Hf4Pd [I4/mmm, #139] by r²SCAN => volume 21 Å³ per atom
ordered Al0.5In0.5B4P3Sb2 [Pm, #6] by rev-vdW-DF2 => volume 16 Å³ per atom
Sn2S3Se [C2/m] by r2SCAN+D3(BJ) => volume 24 Å³ per atom
Ba2InSe4 [P21/m, #11] by PET-OMAD-S (machine-learned potential) => volume 31 Å³ per atom
Pb5SeSnTe5 [Pm, #6] by PBEsol => volume 32 Å³ per atom
CaNiSi2 [P63/mmc, #194] by r²SCAN => volume 17 Å³ per atom
BaMo3Se3 [P63/m, #176] by optPBE-vdW => volume 23 Å³ per atom
CoGa2 [Cmcm] by PET-OMat-S (machine-learned potential) => volume 14 Å³ per atom
CsRbCdSnTe4 [I222] by PET-MAD-S 1.6+D3(BJ) (machine-learned potential) => volume 37 Å³ per atom
Ag2Al2Co [I4mm, #107] by PBEsol => volume 14 Å³ per atom
Sb2TeSe2 [C2/m] by PET-OMat-S+D3(BJ) (machine-learned potential) => volume 28 Å³ per atom [experimental value: Sb2TeSe2 (R3m): volume 28.79 Å³/atom (diffraction)]
O5SeSn [C2/c, #15] by WC => volume 15 Å³ per atom
anatase-type ZrO2 [I41/amd] by PBEsol => volume 14 Å³ per atom [experimental value: ZrO2 (P21/c): volume 11.74 Å³/atom (diffraction)]
BiCu3Sn2 [P63/mmc, #194] by PBEsol => volume 19 Å³ per atom
CuFrO [Cmcm, #63] by r²SCAN => volume 27 Å³ per atom
CuIn2Mn [P4/mmm, #123] by AM05 => volume 16 Å³ per atom